{"compound": "AuPSe4", "space_group": "P-1", "system": "As substituting for P, 1-in-6 replacement", "method": "r2SCAN+D3(BJ)", "a [Å]": 6.011, "lattice parameter b [Å]": 7.326, "lattice constant c [Å]": 8.082, "doped-site bond distance d_avg, averaged over the 4 nearest neighbours [Å]": 2.333, "ΔV_atom/V_atom [%]": 0.409}
{"compound": "hexagonal niobium disilicide", "method": "r²SCAN", "a [Å]": 4.793, "lattice constant c [Å]": 6.576, "experiment": "a = 4.785, c = 6.576 Å (CrSi2 type (C40), X-ray diffraction)"}
{"compound": "In3Ga5P7Sb", "space_group": "Pm", "system": "Al substituting for In (site 2 of 3), 1 in 6", "method": "r²SCAN", "a [Å]": 6.961, "lattice parameter b [Å]": 4.005, "lattice constant c [Å]": 13.35, "doped-site bond distance d_avg, averaged over the 4 nearest neighbours [Å]": 2.427, "ΔV_atom/V_atom [%]": -1.581}
{"compound": "Pd5Ni", "space_group": "C2/m", "method": "r²SCAN", "a [Å]": 4.744, "lattice parameter b [Å]": 8.216, "lattice constant c [Å]": 4.710, "mass per unit volume [g/cm³]": 11.33, "⟨dNN⟩ [Å]": 2.707, "average distance between Ni and its 12 nearest neighbours [Å]": 2.728}
{"compound": "fergusonite lanthanum orthoniobate", "method": "r²SCAN", "a [Å]": 7.353, "lattice parameter b [Å]": 11.53, "lattice constant c [Å]": 5.213, "experiment": "a = 5.558, b = 11.529, c = 5.201 Å (monoclinic fergusonite, 300 K, I2/a setting, powder XRD, on the paper's own axes)"}
{"compound": "Zr2Co2Ni", "space_group": "Immm", "method": "r²SCAN", "a [Å]": 3.958, "lattice parameter b [Å]": 5.034, "lattice constant c [Å]": 7.483, "mass per unit volume [g/cm³]": 7.997, "⟨dNN⟩ [Å]": 2.422, "average distance between Ni and its 4 nearest neighbours [Å]": 2.415}
{"compound": "delafossite copper(I) gallium oxide", "space_group": "R-3m", "system": "Zr substituting for Cu, x_Zr = 25%", "method": "r²SCAN", "a [Å]": 2.963, "lattice constant c [Å]": 18.00, "doped-site bond distance d_avg, averaged over the 2 nearest neighbours [Å]": 2.032, "ΔV_atom/V_atom [%]": 4.778}
{"compound": "PtCu6Zn", "space_group": "P4/mmm", "system": "Sn substituting for Zn, 1-in-4 replacement", "method": "r²SCAN", "a [Å]": 5.193, "lattice constant c [Å]": 3.701, "doped-site bond distance d_avg, averaged over the 12 nearest neighbours [Å]": 2.654, "ΔV_atom/V_atom [%]": 2.128}
{"compound": "Ti4CrN5", "space_group": "R-3m", "method": "r²SCAN", "a [Å]": 2.989, "lattice constant c [Å]": 36.31}
{"compound": "Ba2HoNbO6", "space_group": "Fm-3m", "system": "Rb substituting for Ba, 1 in 8", "method": "PBEsol", "a [Å]": 8.371, "doped-site bond distance d_avg, averaged over the 12 nearest neighbours [Å]": 3.036, "ΔV_atom/V_atom [%]": -0.885}
{"compound": "BaCaNi2Si2", "space_group": "P4mm", "system": "Cu substituting for Ni, 1-in-8 replacement", "method": "r²SCAN", "a [Å]": 4.009, "lattice constant c [Å]": 8.689, "doped-site bond distance d_avg, averaged over the 4 nearest neighbours [Å]": 2.344, "ΔV_atom/V_atom [%]": 0.037}
{"compound": "Sr2Zn4AlSn3", "space_group": "P-4m2", "system": "Y substituting for Sr, 1-in-8 replacement", "method": "r²SCAN", "a [Å]": 4.492, "lattice constant c [Å]": 11.37, "doped-site bond distance d_avg, averaged over the 16 nearest neighbours [Å]": 3.498, "ΔV_atom/V_atom [%]": -1.040}
{"compound": "Cr3Si-type Nb3Si", "system": "Mg substituting for Si, 1-in-8 replacement", "method": "r²SCAN", "a [Å]": 5.122, "doped-site bond distance d_avg, averaged over the 12 nearest neighbours [Å]": 2.946, "ΔV_atom/V_atom [%]": 1.395}
{"compound": "Cd5Zn3S3Se5", "space_group": "P3m1", "system": "Ga substituting for Cd (site 1 of 5), x_Ga = 20%", "method": "r²SCAN", "a [Å]": 4.143, "lattice constant c [Å]": 26.84, "doped-site bond distance d_avg, averaged over the 4 nearest neighbours [Å]": 2.454, "ΔV_atom/V_atom [%]": -0.980}
{"compound": "CaScSe2", "space_group": "P4/mmm", "system": "Hf substituting for Ca, 1-in-8 replacement", "method": "r²SCAN", "a [Å]": 4.003, "lattice constant c [Å]": 5.634, "doped-site bond distance d_avg, averaged over the 6 nearest neighbours [Å]": 2.746, "ΔV_atom/V_atom [%]": -1.286}
{"compound": "Hf3Si2", "space_group": "P4/mbm", "system": "Be substituting for Si, 1-in-12 replacement", "method": "r²SCAN", "a [Å]": 7.010, "lattice constant c [Å]": 3.626, "doped-site bond distance d_avg, averaged over the 9 nearest neighbours [Å]": 2.703, "ΔV_atom/V_atom [%]": -0.668}
{"compound": "La5Co2Te", "space_group": "Fmmm", "system": "Se substituting for Te, 1-in-4 replacement", "method": "PBEsol", "a [Å]": 11.11, "lattice parameter b [Å]": 11.14, "lattice constant c [Å]": 13.35, "doped-site bond distance d_avg, averaged over the 10 nearest neighbours [Å]": 3.298, "ΔV_atom/V_atom [%]": -1.526}
{"compound": "CdS", "space_group": "R3m", "method": "HSE06", "a [Å]": 4.167, "lattice constant c [Å]": 30.52, "mass per unit volume [g/cm³]": 4.705, "⟨dNN⟩ [Å]": 2.548, "minimum atomic pair distance r_min [Å]": 2.547, "experiment": "CdS (hexagonal, P63mc): density = 4.82 g/cm³ (298 K)"}
{"compound": "MnFe9CoPt", "space_group": "P4mm", "method": "r²SCAN", "a [Å]": 4.090, "lattice constant c [Å]": 8.778}
{"compound": "AlB2-type uranium diboride", "method": "r²SCAN", "a [Å]": 3.076, "lattice constant c [Å]": 4.022, "experiment": "a = 3.133, c = 3.987 Å (AlB2 type)"}
{"compound": "MgCdSTe", "space_group": "P4/mmm", "method": "r²SCAN", "a [Å]": 4.050, "lattice constant c [Å]": 5.747, "mass per unit volume [g/cm³]": 5.221, "⟨dNN⟩ [Å]": 2.864, "average distance between Te and its 6 nearest neighbours [Å]": 2.867}
{"compound": "tantalum diboride", "space_group": "P-3m1", "system": "Y substituting for Ta, 1-in-18 replacement", "method": "r²SCAN", "a [Å]": 3.096, "lattice constant c [Å]": 3.338, "doped-site bond distance d_avg, averaged over the 12 nearest neighbours [Å]": 2.485, "ΔV_atom/V_atom [%]": 1.304}
{"compound": "In2HfSe3", "space_group": "P21/m", "system": "Pb substituting for In (6-fold site), 1 in 8", "method": "rVV10", "a [Å]": 8.165, "lattice parameter b [Å]": 3.856, "lattice constant c [Å]": 10.93, "doped-site bond distance d_avg, averaged over the 6 nearest neighbours [Å]": 3.259, "ΔV_atom/V_atom [%]": -0.084}
{"compound": "ordered In0.125Ga0.875Sb", "space_group": "Fmm2", "system": "Al substituting for Ga (site 3 of 3), x_Al = 7.14%", "method": "HSE06", "a [Å]": 8.767, "lattice parameter b [Å]": 17.51, "lattice constant c [Å]": 12.36, "doped-site bond distance d_avg, averaged over the 4 nearest neighbours [Å]": 2.667, "ΔV_atom/V_atom [%]": 0.040}
{"compound": "arsenic(III) selenide", "space_group": "C2/m", "system": "Te substituting for As (3-fold site), x_Te = 12.5%", "method": "r2SCAN+rVV10", "a [Å]": 13.66, "lattice parameter b [Å]": 3.865, "lattice constant c [Å]": 9.506, "doped-site bond distance d_avg, averaged over the 3 nearest neighbours [Å]": 2.638, "ΔV_atom/V_atom [%]": 3.509}
{"compound": "PtTeSe4", "space_group": "C2/m", "method": "rVV10", "a [Å]": 12.37, "lattice parameter b [Å]": 3.902, "lattice constant c [Å]": 7.124}
{"compound": "L12 ScIr3", "space_group": "Pm-3m", "method": "r²SCAN", "a [Å]": 3.927, "mass per unit volume [g/cm³]": 17.05, "⟨dNN⟩ [Å]": 2.777, "average distance between Sc and its 12 nearest neighbours [Å]": 2.777}
{"compound": "AsP", "space_group": "C2/m", "method": "rVV10", "a [Å]": 8.074, "lattice parameter b [Å]": 3.623, "lattice constant c [Å]": 6.265, "mass per unit volume [g/cm³]": 3.967, "⟨dNN⟩ [Å]": 2.359, "interaxial angle β in the conventional cell [deg]": 104.7}
{"compound": "TaWMo2Se8", "space_group": "Imm2", "system": "Al substituting for Mo, 1-in-4 replacement", "method": "r2SCAN+D3(BJ)", "a [Å]": 3.377, "lattice parameter b [Å]": 25.69, "lattice constant c [Å]": 5.852, "doped-site bond distance d_avg, averaged over the 6 nearest neighbours [Å]": 2.545, "ΔV_atom/V_atom [%]": 1.596}
{"compound": "ZnBi2F12", "system": "2D sheet", "method": "HSE06", "remark": "doubtful: two programs disagree under PBEsol", "a [Å]": 5.314, "lattice parameter b [Å]": 5.591, "thickness between the outermost atoms [Å]": 7.574}
{"compound": "Ti6N5", "space_group": "C2/m", "method": "r²SCAN", "a [Å]": 5.184, "lattice parameter b [Å]": 8.962, "lattice constant c [Å]": 5.183}
{"compound": "Ga3B2NP4", "space_group": "R3m", "method": "r²SCAN", "a [Å]": 3.459, "lattice constant c [Å]": 43.11, "mass per unit volume [g/cm³]": 4.112, "⟨dNN⟩ [Å]": 2.024, "minimum atomic pair distance r_min [Å]": 1.945}